Crystal & Symmetry & Case & Functional & Cell volume per atom [Å³/atom] & experiment \\
\hline
TlSe & P63/mmc & - & PBE & 34.1 & TlSe (I4/mcm): volume = 28.02 Å³/atom (diffraction) \\
NaCuNb$_2$O$_6$ & R3 & - & AM05 & 11.4 & - \\
hcp Mg & P6$_3$/mmc & +2% biaxial strain in the (0001) plane & PBE & 23.5 & unstrained Mg (P63/mmc): volume = 23.24 Å³/atom (diffraction) \\
Sn$_2$PtSe$_6$ & P$\bar{3}$m1 & -1.2% uniaxial strain along [11-20] & LDA & 23.0 & - \\
LaZn$_5$ & P6/mmm & -2.4% biaxial strain in the (0001) plane & SevenNet-0 (machine-learned potential) & 18.1 & unstrained LaZn5 (P6/mmm): volume = 18.36 Å³/atom (296 K, diffraction) \\
HfNb$_3$O$_8$ & Immm & - & PBEsol & 11.9 & - \\
Y$_6$ScGaN$_8$ & C2/m & - & PET-OMat-S (machine-learned potential) & 13.8 & - \\
ordered Ta$_{0.5}$Nb$_{0.5}$Bi & Imm2 & - & LDA & 22.1 & - \\
ZrTaC2 & R-3m & -2% uniaxial strain along [0001] & MACE-MPA-0 (machine-learned potential) & 11.9 & - \\
ZrNb4VN6 & P3m1 & at 4 GPa & PET-OMat-S (machine-learned potential) & 10.7 & - \\
RbAgO & I4/mmm & -1.5% biaxial strain in the (001) plane & PBE & 25.2 & unstrained RbAgO (I4/mmm): volume = 23.74 Å³/atom (diffraction) \\
LiCu$_6$Cd & P4/mmm & - & PET-OMat-S (machine-learned potential) & 13.0 & - \\
PbZrO$_3$ & Pm$\bar{3}$m & at 5 GPa & PBE & 14.4 & PbZrO3 (Pbam) at ambient pressure: volume = 14.27 Å³/atom (100 K, diffraction) \\
Co$_3$Al$_4$ & Cm & - & MACE-MPA-0 (machine-learned potential) & 12.9 & - \\
ZnV2O4 & I41/amd & - & PBE & 10.7 & ZnV2O4 (Fd-3m): volume = 10.62 Å³/atom (diffraction) \\
zincblende HgO & - & - & SevenNet-0+D3(BJ) (machine-learned potential) & 18.0 & HgO (Imm2): volume = 16.13 Å³/atom (diffraction) \\
ordered In$_{0.75}$Ga$_{0.25}$P & Cm & -0.5% biaxial strain in the (100) plane & PBE & 24.8 & - \\
PbTiO3 & Amm2 & -3% biaxial strain in the (100) plane & MACE-MPA-0 (machine-learned potential) & 12.6 & unstrained PbTiO3 (P4mm): volume = 12.63 Å³/atom (diffraction) \\
Co$_2$OS & P$\bar{6}$m2 & at 5 GPa & BLYP & 10.7 & - \\
MgSc2C2 & P-3m1 & - & PET-OMAD-S (machine-learned potential) & 13.1 & - \\
BaNi2Ge2 & I4/mmm & - & MACE-MPA-0 (machine-learned potential) & 20.8 & - \\
ZnSnN$_2$ & R3m & - & PET-MAD-S 1.6 (machine-learned potential) & 13.6 & - \\
BaCu$_2$O$_2$ & I4$_1$/amd & -4.5% biaxial strain in the (100) plane & CHGNet 0.3.0 (machine-learned potential) & 16.2 & unstrained BaCu2O2 (I41/amd): volume = 16.48 Å³/atom (diffraction) \\
W$_3$Ta$_5$ & Cmm2 & - & PET-OMat-S (machine-learned potential) & 17.4 & - \\
pyrite-type PtP$_2$ & - & +1.5% biaxial strain in the (001) plane & PBEsol & 15.8 & unstrained PtP2 (Pa-3): volume = 15.40 Å³/atom (diffraction) \\
CdI2-type MgI2 & P-3m1 & - & CHGNet 0.3.0+D3(BJ) (machine-learned potential) & 33.2 & volume = 34.18 Å³/atom (150 K, diffraction) \\
W$_2$Re & Fmmm & - & EAM (force field) & 14.9 & - \\
ordered ZnS$_{0.5}$Te$_{0.5}$ & P6$_3$mc & - & PBEsol+D3(BJ) & 23.1 & - \\
MnCo$_3$ & P4/mmm & +1% biaxial strain in the (001) plane & MEAM (force field) & 11.2 & - \\
PtCu$_5$Sn$_6$ & C2/m & +3% biaxial strain in the (001) plane & PBEsol & 19.2 & - \\
WSiC$_2$ & P3m1 & +0.75% biaxial strain in the (0001) plane & PBE & 11.8 & - \\
ZnCdSb$_2$O$_7$ & Imma & - & PBEsol & 12.0 & - \\